1. wurtzite-stannite Cu2CdSiS4, Rh incorporated on the Cd sublattice, 1 of 4 replaced: r²SCAN calculated largest energy gap near the Fermi level 0.581 eV, calculated E_gap (HOMO-LUMO) 0.099 eV; vs experiment: undoped Cu2CdSiS4 (wurtz-stannite, Pmn21): band gap 2.45 eV (300 K, indirect)
2. hexagonal YCu2Zn3 [P6/mmm, No. 191], Au incorporated on the Cu sublattice, 1 of 12 replaced: HSE06 energy of substitution -0.6 eV
3. CaMnCl4, Al incorporated on the Mn sublattice in a sheet, 1 of 6 replaced: HSE06 valence band maximum below the vacuum level 3.2 eV
4. monoclinic Sc3PdGe3 [C2/m, No. 12]: HSE06 mean density of states in a window of roughly ±0.4 eV centred on E_F 0.330 states/eV per atom
5. monoclinic ScCu9Al2 [C2/m, No. 12], neutral vacancy on the Al sublattice, 36-atom supercell, elemental reference states: PET-OMAD-S (machine-learned potential) E_form 2.1 eV
6. Mo4Cr5 [I4/mmm], (110) surface, 6.3 Å film: HSEsol work function φ 5.0 eV
7. Cu2GeSTe2 [Imm2], (100) surface, 4.2 Å film: GGA-PBEsol valence band maximum below the vacuum level 4.7 eV
8. orthorhombic AgSbS2 [Pnma, No. 62], P incorporated on the Sb sublattice, 1 of 8 replaced: GGA-PBEsol energy of substitution 0.4 eV
9. tetragonal NiAgCu2 [I4/mmm, No. 139], (100) slab, 7.5-Å-thick slab: r²SCAN work function φ 4.5 eV
10. hexagonal LaPdCd [P-62m, No. 189], (10-10) slab, 13.2-Å-thick slab: vdW-DF-cx mean density of states in a window of roughly ±0.2 eV centred on E_F 0.804 states/eV per atom
11. tetragonal BaPdCuSb2 [P4/nmm, No. 129]: PET-MAD-S 1.6 (machine-learned potential) (remark: without LO-TO splitting) ω_max(Γ) 160 cm⁻¹
12. tetragonal Rh2NiPtGe2 [P-4m2, No. 115]: vdW-DF2 mean density of states in a window of roughly ±0.4 eV centred on E_F 0.523 states/eV per atom, alloy formation enthalpy from the F-43m parent compounds RhPtGe and RhNiGe 9.942 meV per atom
13. Zr2PtGe, (010) film, slab thickness of about 8 Å, indexed in the ordered cell, Pt atoms nearest the surface replaced with Pd: GGA-PBEsol mean distance to the closest neighbouring atom 2.636 Å, thickness d from the bottommost to the topmost atom 6.149 Å, first-neighbor distance from a substitutional site to the film's host atoms 2.663 Å
14. In5N2AsSb2 [Cm]: PET-MAD-S 1.6 (machine-learned potential) G_VRH 27.57 GPa, polycrystalline Young's modulus (Hill) 72.69 GPa, Poisson's ratio ν_H in the Hill approximation 0.318, longitudinal wave speed c_L in a polycrystal 4.061 km/s, polycrystalline transverse sound velocity 2.096 km/s, Debye temperature from elastic constants 241.0 K
15. Zr3Pt4 [R-3], Co substituting for Pt (site 1 of 3), 1 in 16: TM mean density of states in a window of roughly ±0.4 eV centred on E_F 0.673 states/eV per atom
16. Sc3GeS2, (001) film, around 11 Å thick, {110} surface in the parent cubic setting, substitutional Ga on the outermost Sc sites: HSE06 mean density of states in a window of roughly ±0.2 eV centred on E_F 0.254 states/eV per atom
17. vesignieite (BaH2Cu3V2O10) [C2/m, No. 12], P incorporated on the O sublattice (site 1 of 4), 1 of 20 replaced: GGA-PBEsol (remark: not the ground state) energy of substitution 3.1 eV
18. tetragonal SrTiPt2Al [I-4m2, No. 119], Hg incorporated on the Al sublattice, 1 of 5 replaced: GGA-PBEsol mean density of states in a window of roughly ±0.4 eV centred on E_F 0.889 states/eV per atom
19. Ti2InN MAX phase, Se incorporated on the N sublattice, 1 of 8 replaced: HSE06 mean density of states in a window of roughly ±0.4 eV centred on E_F 0.383 states/eV per atom
20. tetragonal PdZnIn4 [P4/mmm, No. 123]: r²SCAN V/N 22 Å3/atom
21. monoclinic Ga5P4Sb [Cm, No. 8]: GGA-PBEsol G_VRH 47.23 GPa, polycrystalline Young's modulus (Hill) 117.4 GPa, Poisson's ratio ν_H in the Hill approximation 0.243, Vickers hardness H_V from an empirical formula 7.132 GPa, longitudinal wave speed c_L in a polycrystal 5.511 km/s
22. triclinic TiAgF6 [P-1, No. 2], neutral Ag self-interstitial, 32-atom supercell: LDA total spin moment m_s of the cell 1.076 Bohr magnetons, largest local magnetic moment (spin contribution) 0.510 Bohr magnetons
23. hexagonal Ni2Mo3O8 [P63mc, No. 186], Al incorporated on the Ni sublattice (4-fold site), 1 of 4 replaced: HSE06 calculated largest energy gap near the Fermi level 1.737 eV, calculated E_gap (HOMO-LUMO) 0.623 eV, largest local magnetic moment (spin contribution) 1.759 Bohr magnetons; vs experiment: undoped Ni2Mo3O8 (polar hexagonal A2Mo3O8 (kamiokite type), P63mc): band gap 1.7 eV (single crystal, optical transmittance)
24. trigonal Hf3Ta2NbN6 [P3m1, No. 156], neutral vacancy on the Hf sublattice (site 2 of 3), 48-atom supercell: r²SCAN mean radial displacement of the defect's first coordination shell (positive outward) 0.057 Å, maximum change in position of a host atom 0.063 Å
25. orthorhombic Ir2Pt [Cmcm, No. 63], (010) slab, 11.6-Å-thick slab: LDA work function φ 6.0 eV
26. Rh2Sn [Pnma], (001) surface, 12.0 Å film: MACE-MPA-0 (machine-learned potential) surface energy σ 1.5 J m⁻²
27. trigonal HfTa2NbN4 [P3m1, No. 156], neutral vacancy on the Ta sublattice (site 2 of 2), 32-atom supercell: MS-PBEl mean density of states in a window of roughly ±0.4 eV centred on E_F 0.270 states/eV per atom
28. cubic NaAu3TiTe4 [P-43m, No. 215], neutral vacancy on the Ti sublattice, 36-atom supercell: optB88-vdW calculated largest energy gap near the Fermi level 0.501 eV, calculated E_gap (HOMO-LUMO) 0.000 eV
29. tetragonal Sc2Sb [P4/nmm, No. 129]: r²SCAN heat of formation -0.9 eV atom⁻¹
30. tetragonal LuAg4 [I4/m, No. 87], (100) slab, 9.9-Å-thick slab: r²SCAN mean density of states in a window of roughly ±0.2 eV centred on E_F 0.445 states/eV per atom
31. trigonal HgZn5Se2Te4 [P3, No. 143], neutral vacancy on the Zn sublattice (next to 1 Se and 3 Te), 36-atom supercell: HSE06 calculated largest energy gap near the Fermi level 1.328 eV, calculated E_gap (HOMO-LUMO) 0.000 eV
32. tetragonal HgZnO2 [I-42d, No. 122], (110) slab, 5.3-Å-thick slab: GGA-PBEsol surface energy σ 0.5 J m⁻²